Task: estimate the r²SCAN result for Hf3GaC2 in P63/mmc, hexagonal.
Answer: energy of formation -0.96 eV per atom

Q: What does r²SCAN give for BiReO4 in Cmcm, orthorhombic?
A: The energy of formation is -1.58 eV per atom.

Q: What does HSEsol give for Ag2HgSnTeS3 in P1, triclinic?
A: The energy of formation is -0.28 eV per atom.

Q: What does HSE give for TlAc3O6 in Cmc21, orthorhombic?
A: The energy of formation is -2.75 eV per atom.

Q: What does r²SCAN give for LaMoO4 in P21/c, monoclinic?
A: The energy of formation is -2.81 eV per atom.

Task: estimate the r²SCAN+U+rVV10 result for TiCl2F in Immm, orthorhombic.
Answer: energy of formation -2.53 eV per atom

Task: estimate the r²SCAN+rVV10 result for NdMo6Te4Se4 in R3, rhombohedral (no spin).
Answer: energy of formation -0.64 eV per atom

Task: estimate the OFR2 result for antiperovskite Fe3GaC.
Answer: energy of formation -0.04 eV per atom

Q: What does HSE give for InAlN2 in Pmc21?
A: The energy of formation is -0.68 eV per atom.

Q: What does r²SCAN give for BaCuTeF in P4/nmm, tetragonal?
A: The energy of formation is -2.14 eV per atom.

Q: What does r²SCAN give for Y4In2O in I4/mmm, tetragonal?
A: The energy of formation is -1.30 eV per atom.

Measurements on MgNb2O6 (Pbcn) find a formation enthalpy of -2576 kJ/mol (powder, DSC heat of reaction of MgO with Nb2O5).
Q: What does PBE0 give for MgNb2O6 in Pbcn?
A: The energy of formation is -2.85 eV per atom.

Q: What does r²SCAN give for Th2Cu2Sn in P4/mbm, tetragonal?
A: The energy of formation is -0.38 eV per atom.

Q: What does r²SCAN give for Y4PtAl in F-43m?
A: The energy of formation is -0.68 eV per atom.

Task: estimate the r²SCAN result for Zr2Be2In in P4/mbm, tetragonal.
Answer: energy of formation -0.35 eV per atom

Q: What does r²SCAN+U give for NaGaVO4 in P2/c, monoclinic?
A: The energy of formation is -2.22 eV per atom.

Task: estimate the HSE result for Hf3SnO8 in P1, triclinic.
Answer: energy of formation -3.11 eV per atom

Task: estimate the r²SCAN+rVV10 result for CsAu3Te3 in Pm-3n, cubic.
Answer: energy of formation -0.34 eV per atom

Q: What does r²SCAN give for ZrCoGa in P-62m, hexagonal?
A: The energy of formation is -0.53 eV per atom.

Q: What does r²SCAN give for Y2HfO5 in Pnma, orthorhombic?
A: The energy of formation is -3.84 eV per atom.

Task: estimate the r²SCAN result for YCu3Se3 in R-3, rhombohedral.
Answer: energy of formation -0.87 eV per atom

Task: estimate the r²SCAN+rVV10 result for ZnGeO3 ilmenite.
Answer: energy of formation -1.82 eV per atom

Task: estimate the r²SCAN result for Ca3PdSi3 in Cmcm, orthorhombic.
Answer: energy of formation -0.66 eV per atom

Task: estimate the r²SCANh result for AgZn2BO4 in I-42m, tetragonal.
Answer: energy of formation -1.66 eV per atom

Task: estimate the r²SCAN+rVV10 result for Sc3SnB in Pm-3m, cubic.
Answer: energy of formation -0.70 eV per atom

Q: What does r²SCAN give for Ca5CuPb3 in P63/mcm, hexagonal?
A: The energy of formation is -0.54 eV per atom.

Task: estimate the r²SCAN+rVV10 result for InAsSe in Cmc21, orthorhombic.
Answer: energy of formation -0.39 eV per atom

Q: What does r²SCAN give for Ti(SeO3)2 in P21/c, monoclinic?
A: The energy of formation is -1.63 eV per atom.

Q: What does r²SCAN+rVV10 give for Cu2SiTe2Se in Cc, monoclinic?
A: The energy of formation is -0.14 eV per atom.

Task: estimate the r²SCAN result for awaruite (FeNi3).
Answer: energy of formation -0.13 eV per atom

Q: What does HSE06+D3 give for BS in R3m, rhombohedral?
A: The energy of formation is -0.50 eV per atom.

Q: What does r²SCAN give for MgPd6Cu2 in P42/mnm, tetragonal?
A: The energy of formation is -0.25 eV per atom.